LiTlSSe (I212121) by DFT (r2SCAN) → V/N 25.5 A^3/atom
NbVMo₂Se₈ (#25) by HSE06+D3(BJ) → V/N 19.2 A^3/atom
Ti₃Mo₅ (#38) by hybrid DFT (HSE06) → V/N 15.6 A^3/atom
RbKLaYO4 (P2/m) by hybrid DFT (HSE06) → V/N 17.8 A^3/atom
HfRhCuAl (#216) by HISS → V/N 15.1 A^3/atom
Sc₂GaAlN₄ (#82), +1.6% biaxial strain in the (001) plane by DFT (r2SCAN) → V/N 12.7 A^3/atom
strontium peroxide (#15) by DFT (r2SCAN) → V/N 15.1 A^3/atom; vs observed: SrO2 (I4/mmm): volume 13.76 Å³/atom (diffraction)
YNiMnZn (#160) by SevenNet-l3i5 (machine-learned potential) (remark: doubtful: it relaxed to a cell whose proportions differ from the given one's by over 8%) → V/N 18.5 A^3/atom